Simulation summary

vdW-DF-cx predicts that Cl (Cmce) (at 6 gigapascals) has a calculated smallest direct gap of 1.828 eV.
r2SCAN gives Zn5Cd2S4Se3 (R3m) a calculated smallest direct gap of 1.299 eV.
MVS predicts that HgAg2SiSeTe3 (Cm) has a calculated smallest direct gap of 1.164 eV.
GW (G0W0 from PBE) predicts that ordered Si0.5Sn0.5 (P63mc) has a calculated smallest direct gap of 0.572 eV.
HSE06 gives AlIn6AsP2Sb4 (Cm) a calculated smallest direct gap of 0.485 eV.
HSE06 predicts that Ba4GeBr10 (I4/m) has a calculated smallest direct gap of 4.059 eV.
B3LYP predicts that C6H2B2Cl2O4 (P-1) (at 2 GPa) has a calculated smallest direct gap of 4.926 eV.
vdW-DF3-opt2 predicts that C8H5ClN4 (P-1) (at 3 GPa) has a calculated smallest direct gap of 2.399 eV.
LDA gives Sr2Se3 (P-1) a calculated smallest direct gap of 1.016 eV.
HSE06 gives ordered Cs0.5K0.5GeAs (P3m1) a calculated smallest direct gap of 0.674 eV and a hole mass (harmonic mean over directions) of 0.280 m_e.
evGW0@r²SCAN predicts that ordered In0.75Ga0.25P0.75As0.25 (Amm2) has a calculated smallest direct gap of 0.995 eV.
r²SCAN+D3(BJ) predicts that ordered Hf0.25Zr0.75S0.75Se1.25 (Cm) (at 2 gigapascals) has a calculated smallest direct gap of 0.674 eV.
HSE06+D3(BJ) predicts that C6H4ClNO (P21) ((100)-plane biaxial strain: +2%, cell clamped out of plane) has a calculated smallest direct gap of 2.225 eV.
HSE06+D3 predicts that Bi4MgSrO8 (Cm) has a calculated smallest direct gap of 3.062 eV.
HSE06 gives HgAu2SiSe4 (Pmn21) a calculated smallest direct gap of 1.560 eV and a median energy of the optical transitions of 5.013 eV.
TPSS predicts that Cd2SrAs2 (P-3m1) has a calculated smallest direct gap of 0.226 eV.
HSE06 predicts that Ti3La4O12 (R-3) (at 6 gigapascals) has a calculated smallest direct gap of 4.616 eV. Experiment gives Ti3La4O12 (R-3) at ambient pressure a band gap of 3.9 eV (powder, diffuse reflectance).
rVV10 predicts that C9H5N (P-1) (at 1 gigapascals) has a calculated smallest direct gap of 2.803 eV.
r2SCAN gives Zn4S3Se (P3m1) a calculated smallest direct gap of 2.267 eV.
r²SCAN0 gives Sr4As2ClBr (P-1) a calculated smallest direct gap of 2.112 eV.
HSE06 predicts that ordered CdS0.8Se0.2 (I4/m) (+2% strain applied along the [001] axis) has a calculated smallest direct gap of 1.261 eV and a median energy of the optical transitions of 5.322 eV.
HSE06 predicts that Ga2Y2ScN5 (Imm2) has a calculated smallest direct gap of 2.604 eV.
HSE06 predicts that ordered YSc0.5Al0.5N2 (C2/m) (+2% uniaxial deformation along [010], cell otherwise fixed) has a calculated smallest direct gap of 2.383 eV.
HSE06 gives HgCu2SiS4 (I-42m) a calculated smallest direct gap of 1.669 eV and a hole mass (harmonic mean over directions) of 0.544 m_e.
r2SCAN predicts that Ag2ZnGa2S5 (Cm) (-0.5% biaxial strain in the (001) plane) has a calculated smallest direct gap of 1.011 eV.
evGW0@r²SCAN predicts that 2H-CuYO2 (P63/mmc) (-1.5% (0001) biaxial strain) has a calculated smallest direct gap of 4.376 eV and a median energy of the optical transitions of 8.883 eV.
DD-r²SCANH predicts that ordered Mg0.5Zn0.5S (P-4m2) (+0.75% (001) biaxial strain) has a calculated smallest direct gap of 4.490 eV.
HSE06 predicts that C6H8Cl2N2Ni (P2/c) has a calculated smallest direct gap of 3.741 eV.
HSE06+D3 predicts that α-N (Pa-3) (at 1 GPa) (remark: doubtful: the pseudopotential, basis or grid may have caused an error) has a calculated smallest direct gap of 9.364 eV and a hole mass (harmonic mean over directions) of 7.751 m_e. In experiments on N2 (Pa-3), the optical gap is 8.5 eV (film, 6 K, VUV absorption).
DD-r²SCANH gives Nb2O5 (C2/m) (remark: doubtful: a label or description may not fit the structure that was computed) a calculated smallest direct gap of 5.255 eV. Experimentally, Nb2O5 (orthorhombic, Pbam) has a band gap of 3.5 eV.
HSE06 gives YYbO4 (Cm) (remark: 4f levels left out) a calculated smallest direct gap of 6.041 eV and a hole mass (harmonic mean over directions) of 1.835 m_e.
M06-SX predicts that Mg2SnZnO4 (P2/m) (at 8 GPa) has a calculated smallest direct gap of 2.152 eV.